compound; symmetry; system; functional; remark; result; experiment
Cd3SeTe2; #71; -; PBEsol; -; "unit-cell edge length a 4.123 Å; lattice constant b 5.898 Å; lattice constant c 12.58 Å; crystal density 7.289 g/cm³; mean nearest-neighbor separation 2.885 Å"; -
MgNi2Mn2O8; #64; -; PBE+U; -; "unit-cell edge length a 6.013 Å; lattice constant b 11.43 Å; lattice constant c 8.248 Å"; -
Hg2Ga2SSe3; -; isolated sheet, with the lattice vectors of In2Ga2SSe3; PBE; -; theoretical band-gap energy 0.00 eV; -
In3GaN4; #215; -; PBEsol; -; "unit-cell edge length a 4.864 Å; crystal density 6.787 g/cm³; mean nearest-neighbor separation 2.042 Å; shortest Ga nearest-neighbour distance 1.974 Å; first-shell Ga bond distance (max.) 1.974 Å"; -
NaAgB2Se4; #97; -; PBEsol; -; formation energy from the elements -0.22 eV per atom; -
GaTaCGe; P3m1; at 1.5 GPa; PBEsol; doubtful: the result may have an error that comes from the set-up or the analysis; mean first-shell distance ⟨R⟩ for the Ta site 2.544 Å; -
WSSe; R3m; -; optB88-vdW; -; theoretical min. direct gap 1.669 eV; WSSe (alloy, P63/mmc): optical gap 1.77 eV (1 layer, micro-photoluminescence peak)
Al7P2As5; #160; biaxial ε_∥ = +0.5%, (0001) plane; PBE; doubtful; conduction-band effective mass 0.33 m0; -
WNbS3Se; -; isolated sheet, in-plane uniaxial ε = -0.75%, ⊥ shortest lattice translation; GFN1-xTB (tight binding); -; "density of states within about 0.2 eV of the Fermi energy 0.738 states/eV per atom; strain-induced change in total energy 0.334 meV atom⁻¹; uniaxial stress (tension positive) -0.543 N/m"; -
PdNi3; #65; -; PBE; -; total magnetic moment per atom 0.57 μ_B/atom; Ni0.75Pd0.25 (alloy, Fm-3m): saturation moment per atom 0.59 μB
HfTi2C3; C2/m; -; PET-MAD-S 1.6 (machine-learned potential); without LO-TO splitting; top zone-centre optical mode 719 cm⁻¹; -
MgCdAsCl; #156; -; PBEsol; -; "crystal density 3.714 g/cm³; mean nearest-neighbor separation 2.542 Å; unit-cell edge length a 4.418 Å; lattice constant c 6.537 Å; mean first-shell distance ⟨R⟩ for the Cd site 2.496 Å"; -
Zn3Cu2O4Cl2; #139; -; LDA; -; mean atomic volume 11.5 Å³ per atom; -
InN; #216; -; PBEsol; -; "crystal density 6.936 g/cm³; mean nearest-neighbor separation 2.156 Å; unit-cell edge length a 4.978 Å; average distance from the In site to its 4 nearest neighbors 2.156 Å"; density 6.97 g/cm³ (cubic, X-ray), a = 4.98 Å (3C, 298 K)
PdPt5; #187; -; LDA; -; formation energy from the elements 0.05 eV per atom; -
CoFe; #166; -; AM05; -; total magnetic moment per atom 2.00 μ_B/atom; CoFe (CuZn type, Pm-3m): saturation moment per atom 2.35 μB (0 K, ordered state)
rock-salt PbTe; Fm-3m; -; PBE0; -; theoretical min. direct gap 1.775 eV; smallest direct gap 0.32 eV (rocksalt, 300 K, direct)
CsLaNF; #160; uniaxially strained by -1.5% along [11-20]; PBE; -; "strain-induced change in total energy 1.413 meV atom⁻¹; axial stress under uniaxial loading (tensile positive) -1.223 GPa"; -
Au4In3Sn; Pmm2; -3% biaxial strain in the (010) plane; PET-OMat-S (machine-learned potential); -; "strain-induced change in total energy 6.950 meV atom⁻¹; mean in-plane stress σ_∥ (positive = tensile) -1.574 GPa"; -
FePt2; P-3m1; -; MS2; -; theoretical band-gap energy 0.00 eV; -
InGaTe2; C2/m; -; r2SCAN; doubtful; average v_F 8.422 10⁵ m/s; -
La2FeO4; Fmmm; -; HSEsol; not the ground state; largest atomic spin magnetic moment 3.540 μ_B; -
SnPtS4; #10; at a pressure of 2 GPa; PBE+D3(BJ); -; mean atomic volume 19.0 Å³ per atom; -
GeSiO3; #38; -; MACE-MPA-0 (machine-learned potential); -; mean atomic volume 12.6 Å³ per atom; -
1T-HfSe2; P-3m1; -; optB88-vdW; -; lowest ω_opt(Γ) (< 0 if imaginary) 90.88 cm⁻¹; -
Co3InSnS2; R-3m; +1.5% biaxial strain in the (11-20) plane; rev-vdW-DF2; -; mean atomic volume 16.2 Å³ per atom; -
Ge3Si5C4; #6; at a pressure of 5 GPa; MACE-MPA-0 (machine-learned potential); doubtful: it relaxed to a cell whose proportions differ from the given one's by over 8%; mean atomic volume 13.3 Å³ per atom; -
MgPbBi2; #123; biaxial ε_∥ = -1.2%, (001) plane; PBEsol; -; mean atomic volume 27.9 Å³ per atom; -
Mg2STe; #123; at a pressure of 2 GPa; GLLB-SC; -; conduction-band effective mass 0.31 m0; -
GaAlP2; #8; uniaxial strain ∥ [010]: +2.4%, transverse dimensions constant; r2SCAN; -; conduction-band effective mass 0.34 m0; -
WNiAl3; #107; with the lattice vectors of WRuAl3; PBE; -; "mean nearest-neighbor separation 2.610 Å; average distance from the Ni site to its 14 nearest neighbors 2.804 Å"; -
NiO; Fm-3m; -1.2% biaxial strain in the (001) plane; PBE+U; "not the ground state; doubtful"; total magnetic moment per atom 1.00 μ_B/atom; -